Computed values

anti-K2NiF4-type Ba₄Sb₂O; r2SCAN+rVV10; atomic volume: 35.9 Å³ per atom [observed: volume = 33.55 Å³/atom (diffraction)]